Calculated properties

Crystal & Space group & Case & Functional & Remark & Result & expt. \\
\hline
Ca₂SSe & R-3m & -0.75% equibiaxial strain in (0001) & PBEsol & - & directionally averaged long-wavelength refractive index 2.361; double refraction (n_e − n_o) -0.002 & - \\
Cd₃Hg₂S₅ & I-4m2 & - & HSE06 & doubtful: it includes the strain energy of another functional's geometry & formation energy -0.53 eV/atom & - \\
PtCu₃ & Pm-3m & under uniaxial strain of +3% in the [110] direction, other dimensions fixed & PBEsol & - & calculated bandgap 0.00 eV & unstrained PtCu3 (ordered L1_2, Pm-3m): band gap 0 eV (metallic, no gap) \\
SrAuAs & P-6m2 & - & HSE06 & - & formation energy -0.98 eV/atom & - \\
Mg₂CuGaSe₄ & I-42m & in the Mg₂CuGaS₄ lattice & PBEsol & - & calculated direct band gap 1.648 eV & - \\
orthorhombic indium monosulfide & - & - & DD-r2SCANH & - & calculated direct band gap 2.433 eV & smallest direct gap 2.58 eV (orthorhombic, single crystal, 10 K, optical absorption) \\
germanium tetrafluoride & I-43m & under an applied pressure of 3 GPa & r2SCAN+D3(BJ) & - & mean atomic volume 13.1 A^3/atom & GeF4 (I-43m) at ambient pressure: volume 16.50 Å³/atom (diffraction) \\
ZnHg₅Se₄Te₂ & P3m1 & - & PET-OMAD-S (machine-learned potential) & - & mean atomic volume 29.6 A^3/atom & - \\
MgHgZn2S4 & R3m & -1.2% biaxial strain in the (0001) plane & HSE06 & - & calculated bandgap 1.94 eV & - \\
ScHBr₂ & P6₃/mmc & in the LuHBr₂ lattice & rVV10 & - & minimum optical phonon frequency ω_min at the Γ point (imaginary modes negative) 15.63 1/cm & - \\
Ru2Al3 & I4/mmm & - & LDA (VWN) & - & near-Fermi-level density of states (DOS, window half-width ≈ 0.2 eV) 0.284 states/eV per atom & - \\
LaGeN2F & Cmcm & - & LDA & - & calculated bandgap 1.44 eV & - \\
ZrPtS₃Te & P3m1 & - & r2SCAN+rVV10 & - & mean atomic volume 22.7 A^3/atom & - \\
RuPdNi₂ & P4/mmm & in the MnPdNi₂ lattice & HSE06 & doubtful: it relaxed to a cell whose proportions differ from the given one's by over 8% & near-Fermi-level density of states (DOS, window half-width ≈ 0.2 eV) 0.551 states/eV per atom; spin polarization near the Fermi level -47.32 %; largest single-site spin moment (m_max) 2.426 μ_B & - \\
Cd₃SeSTe & C222₁ & - & SevenNet-l3i5+D3(BJ) (machine-learned potential) & - & formation energy -0.52 eV/atom & - \\
Rb₂HOCl & P2₁/m & - & SevenNet-0 (machine-learned potential) & - & G_VRH 6.01 GPa; Hill-averaged Young's modulus 15.82 GPa; maximum phonon frequency at Γ (simulation cell) 3712 1/cm; Poisson's ratio (Voigt–Reuss–Hill average) 0.315; speed of sound (longitudinal, polycrystalline) 2.777 km s⁻¹; v_t (polycrystal) 1.442 km s⁻¹ & - \\